{"compound": "BaCaLiMgZn2", "space_group": "Pm", "method": "DFT (PBE)", "volume [A^3/atom]": 26.0}
{"compound": "Pb2SeTe", "space_group": "R-3m", "method": "DFT (PBEsol)", "volume [A^3/atom]": 30.6}
{"compound": "Sn3Ge5", "space_group": "P-43m", "method": "PET-MAD-S 1.6 (machine-learned potential)", "volume [A^3/atom]": 27.5}
{"compound": "In3YN4", "space_group": "P21/m", "method": "DFT (PBEsol)", "volume [A^3/atom]": 13.0}
{"compound": "orthorhombic tridymite (SiO2)", "space_group": "C2221", "method": "non-SCC DFTB (tight binding)", "volume [A^3/atom]": 13.9, "measured": "volume 15.08 Å³/atom (diffraction)"}
{"compound": "ZrSiO4", "space_group": "I41/amd", "method": "MACE-MPA-0 (machine-learned potential)", "volume [A^3/atom]": 11.4, "measured": "volume 10.99 Å³/atom (diffraction)"}
{"compound": "WSSe", "space_group": "P-3m1", "method": "r²SCAN+D3(BJ)", "volume [A^3/atom]": 19.2}
{"compound": "HfZrN2", "space_group": "P4/mmm", "method": "PET-OMAD-S (machine-learned potential)", "volume [A^3/atom]": 11.6}